When rocksalt KBr is calculated with r2SCAN, the lattice constant a is 6.609 Å, the theoretical density is 2.738 g cm⁻³, the average nearest-neighbor distance is 3.304 Å and the average distance between Br and its 6 nearest neighbours is 3.304 Å. In experiments on it, a = 6.59 Å (rock salt, single crystal, X-ray diffraction) and the density is 2.75 g/cm³ (cubic, specific gravity).
When DyVO4 [I41/amd] is calculated with PBEsol, the lattice constant a is 7.126 Å, the c lattice constant is 6.242 Å, the theoretical density is 5.814 g cm⁻³, the average nearest-neighbor distance is 1.808 Å and the average distance between V and its 4 nearest neighbours is 1.711 Å. In experiments on it, a = 7.143, c = 6.313 Å (zircon).
When AlB2-type VB2 is calculated with r2SCAN, the lattice constant a is 2.985 Å, the c lattice constant is 3.013 Å, the theoretical density is 5.181 g cm⁻³, the average nearest-neighbor distance is 1.912 Å and the average distance between V and its 12 nearest neighbours is 2.289 Å. When it is measured, a = 2.998, c = 3.055 Å (C32 (AlB2 type)) and the density is 5.05 g/cm³.
When Cd2 Fe1 Ni1 Zn4 [P4/mmm] is calculated with PBEsol, the lattice constant a is 5.439 Å, the c lattice constant is 3.854 Å, the theoretical density is 8.752 g cm⁻³, the average nearest-neighbor distance is 2.716 Å and the average distance between Cd and its 12 nearest neighbours is 2.721 Å.
We ran r2SCAN on Cu4 Mo1 Ni3 [P-4m2] and found that its lattice constant a is 3.676 Å, its c lattice constant is 6.889 Å, its theoretical density is 9.387 g cm⁻³, its average nearest-neighbor distance is 2.485 Å and its average distance between Cu and its 12 nearest neighbours is 2.546 Å.
When a sheet of In2O (two layers, turned 180°, In over a deeper In) is calculated with r²SCAN+D3(BJ), the lattice constant a is 3.175 Å, the average nearest-neighbor distance is 2.410 Å, the vertical height h between the lowest and highest atoms is 9.965 Å and the centre-to-centre interlayer spacing is 6.826 Å.
We ran PBEsol on Al1 Fe3 [Pm-3n] and found that its lattice constant a is 4.525 Å, its theoretical density is 6.970 g cm⁻³, its average nearest-neighbor distance is 2.329 Å and its average distance between Al and its 12 nearest neighbours is 2.530 Å. When Al1 Fe3 (Fm-3m) is measured, the density is 6.72 g/cm³.
When fluorite-type PtIn2 is calculated with r2SCAN, the lattice constant a is 6.406 Å, the theoretical density is 10.73 g cm⁻³, the average nearest-neighbor distance is 2.774 Å and the average distance between In and its 4 nearest neighbours is 2.774 Å. When it is measured, a = 6.35 Å (C1 (fluorite or antifluorite type)) and the density is 10.94 g/cm³ (damiaoite).
We ran r2SCAN on alpha-VIr [Cmmm] and found that its lattice constant a is 5.743 Å, its cell length b is 6.728 Å, its c lattice constant is 2.810 Å, its theoretical density is 14.87 g cm⁻³, its average nearest-neighbor distance is 2.484 Å and its average distance between Ir and its 13 nearest neighbours is 2.731 Å. When it is measured, a = 5.791, b = 6.756, c = 2.796 Å (diffraction, on the paper's own axes).
We ran r2SCAN on TlAlPAs [Pmm2] and found that its lattice constant a is 4.119 Å, its cell length b is 4.137 Å, its c lattice constant is 11.74 Å, its theoretical density is 5.598 g cm⁻³, its average nearest-neighbor distance is 2.498 Å and its average distance between As and its 4 nearest neighbours is 2.524 Å.
We ran PBEsol on Co4 Sn1 U1 [F-43m] and found that its lattice constant a is 6.853 Å, its theoretical density is 12.23 g cm⁻³, its average nearest-neighbor distance is 2.541 Å and its average distance between Co and its 6 nearest neighbours is 2.423 Å.
When Au [Im-3m] is calculated with r2SCAN, the lattice constant a is 3.277 Å, the theoretical density is 18.59 g cm⁻³, the average nearest-neighbor distance is 2.838 Å and the average distance between Au and its 8 nearest neighbours is 2.838 Å. Experimentally, Au (ccp, Fm-3m) has a density of 19.32 g/cm³ (293 K).
We ran HSE06 on As2 Mg1 [I4122] and found that its lattice constant a is 7.924 Å, its c lattice constant is 4.592 Å, its theoretical density is 4.012 g cm⁻³, its average nearest-neighbor distance is 2.520 Å and its average distance between As and its 4 nearest neighbours is 2.556 Å.
We ran r2SCAN on Co1 Sb1 Ti2 [P21/m] and found that its lattice constant a is 5.394 Å, its cell length b is 3.648 Å, its c lattice constant is 7.223 Å, its theoretical density is 6.765 g cm⁻³, its average nearest-neighbor distance is 2.439 Å and its cell angle beta (conventional cell) is 107.3 degrees.
When Se1 Te3 Ti1 Zr1 [Pm] is calculated with r²SCAN+D3(BJ), the lattice constant a is 6.570 Å, the cell length b is 3.819 Å, the c lattice constant is 6.630 Å, the theoretical density is 5.997 g cm⁻³, the average nearest-neighbor distance is 2.698 Å and the cell angle beta (conventional cell) is 90.01 degrees.
We ran r2SCAN on Co3 Ir1 [Imm2] and found that its lattice constant a is 2.609 Å, its cell length b is 8.205 Å, its c lattice constant is 4.398 Å, its theoretical density is 13.02 g cm⁻³, its average nearest-neighbor distance is 2.501 Å and its average distance between Co and its 12 nearest neighbours is 2.553 Å.
When Cu2 Ni1 Sr1 [R3m] is calculated with r2SCAN, the lattice constant a is 4.139 Å, the c lattice constant is 15.44 Å, the theoretical density is 5.944 g cm⁻³, the average nearest-neighbor distance is 2.525 Å and the average distance between Cu and its 6 nearest neighbours is 2.427 Å.
We ran r2SCAN on Y2ZnAl [P4/mmm] and found that its lattice constant a is 3.559 Å, its c lattice constant is 7.264 Å, its theoretical density is 4.875 g cm⁻³, its average nearest-neighbor distance is 3.092 Å and its average distance between Al and its 8 nearest neighbours is 3.128 Å.
When a two-dimensional structure of Bi2 Pb2 S5 (bilayer, parallel stacking, S over Bi) is calculated with r²SCAN+rVV10, the lattice constant a is 4.085 Å, the average nearest-neighbor distance is 2.851 Å, the vertical height h between the lowest and highest atoms is 29.99 Å and the centre-to-centre interlayer spacing is 16.45 Å.
We ran r2SCAN on C1 Si1 [Cmmm] and found that its lattice constant a is 3.830 Å, its cell length b is 9.634 Å, its c lattice constant is 3.148 Å, its theoretical density is 2.293 g cm⁻³, its average nearest-neighbor distance is 1.623 Å and its average distance between Si and its 2 nearest neighbours is 1.876 Å. Measurements on C1 Si1 (moissanite (hexagonal), P63mc) find a density of 3.2 g/cm³.
When 1T-HfS2 is calculated with r²SCAN+D3(BJ), the lattice constant a is 3.629 Å, the c lattice constant is 5.878 Å, the theoretical density is 6.008 g cm⁻³, the average nearest-neighbor distance is 2.540 Å and the average distance between Hf and its 6 nearest neighbours is 2.540 Å. Experimentally, HfS2 (P-3m1) has a = 3.635, c = 5.856 Å and a density of 6.03 g/cm³ (hexagonal, theoretical density).
We ran HSE06 on M'-YTaO4 and found that its lattice constant a is 5.110 Å, its cell length b is 5.476 Å, its c lattice constant is 5.291 Å, its theoretical density is 7.536 g cm⁻³, its average nearest-neighbor distance is 1.973 Å and its cell angle beta (conventional cell) is 96.51 degrees. In experiments on it, a = 5.109, c = 5.296 Å (powder, synchrotron X-ray diffraction, on the paper's own axes). In experiments on YTaO4 (M' monoclinic, P2/c), the density is 7.55 g/cm³ (lightly doped phosphor).
We ran r2SCAN on As2 K4 P1 Sb1 Sn4 [Cm] and found that its lattice constant a is 26.69 Å, its cell length b is 4.178 Å, its c lattice constant is 7.244 Å, its theoretical density is 3.986 g cm⁻³, its average nearest-neighbor distance is 2.918 Å and its cell angle beta (conventional cell) is 105.6 degrees.
We ran PBEsol on RuRhCo [Pmm2] and found that its lattice constant a is 2.631 Å, its cell length b is 3.644 Å, its c lattice constant is 7.819 Å, its theoretical density is 11.65 g cm⁻³, its average nearest-neighbor distance is 2.561 Å and its average distance between Ru and its 12 nearest neighbours is 2.613 Å.
We ran HSE06+D3 on a sheet of GaAlSeS (two layers, parallel, Se over Se) and found that its lattice constant a is 3.665 Å, its average nearest-neighbor distance is 2.385 Å, its vertical height h between the lowest and highest atoms is 12.85 Å and its centre-to-centre interlayer spacing is 8.167 Å.
When Mg4 Pd3 Pt3 Ta2 [Pmma] ((2+2) SL) is calculated with r2SCAN (remark: doubtful: the k-mesh, or the interpolation on it, may be too coarse), the lattice constant a is 4.150 Å, the cell length b is 10.96 Å and the c lattice constant is 8.293 Å.
We ran PBEsol on Sn1 Te2 [P63mc] and found that its lattice constant a is 4.181 Å, its c lattice constant is 11.91 Å, its theoretical density is 6.884 g cm⁻³, its average nearest-neighbor distance is 2.990 Å and its average distance between Sn and its 6 nearest neighbours is 2.997 Å.
We ran PBEsol on V4Mo2MnFe [Pmm2] and found that its lattice constant a is 2.943 Å, its cell length b is 4.161 Å, its c lattice constant is 8.319 Å, its theoretical density is 8.255 g cm⁻³, its average nearest-neighbor distance is 2.482 Å and its average distance between Mo and its 14 nearest neighbours is 2.750 Å.
We ran r2SCAN on Ag1 In1 Se2 [Pmn21] and found that its lattice constant a is 4.334 Å, its cell length b is 8.635 Å, its c lattice constant is 6.069 Å, its theoretical density is 5.566 g cm⁻³, its average nearest-neighbor distance is 2.569 Å and its average distance between In and its 4 nearest neighbours is 2.642 Å. Measurements on Ag1 In1 Se2 (chalcopyrite, I-42d) find a density of 5.81 g/cm³ (X-ray).
We ran HSE06 on Bi1 Lu1 O4 [C2/c] and found that its lattice constant a is 7.185 Å, its cell length b is 11.01 Å, its c lattice constant is 5.186 Å, its theoretical density is 9.759 g cm⁻³ and its cell angle beta (conventional cell) is 132.0 degrees.
When CaTlSeBr [R3m] is calculated with r²SCAN+rVV10, the lattice constant a is 4.223 Å, the c lattice constant is 24.09 Å, the theoretical density is 5.401 g cm⁻³, the average nearest-neighbor distance is 2.968 Å and the average distance between Ca and its 6 nearest neighbours is 2.936 Å.
When Nb1 Ta1 [R-3m] is calculated with r2SCAN, the lattice constant a is 5.342 Å, the c lattice constant is 13.49 Å, the theoretical density is 12.28 g cm⁻³, the average nearest-neighbor distance is 2.835 Å and the average distance between Ta and its 6 nearest neighbours is 3.008 Å.